DFT results

CdPbAs2 (I-42d); BLYP; computed band gap: 0.00 eV
CdHgSn2Se2 (No. 51), 2/2 superlattice; SCAN (remark: doubtful); N(E) within ~0.4 eV of E_F: 0.150 states/eV per atom
TaTiW2 (Pmmm), 3 + 3 superlattice; PBEsol; cell volume per atom: 16.0 A^3/atom
L10 VRh; MACE-MPA-0 (machine-learned potential); cell volume per atom: 13.7 A^3/atom; vs measured: volume 13.58 Å³/atom (diffraction)
BaSrCaMgCd2Sb2As2 (No. 8), 1/1 superlattice; PBEsol; cell volume per atom: 27.9 A^3/atom
K2Al2SeS3 (No. 8); PBEsol; cell volume per atom: 20.9 A^3/atom
YPd2SiP (I4mm); r²SCAN; formation energy from the elements: -1.05 eV per atom
WBC (P2/c), 2 + 2 superlattice; PBEsol; formation energy from the elements: 0.12 eV per atom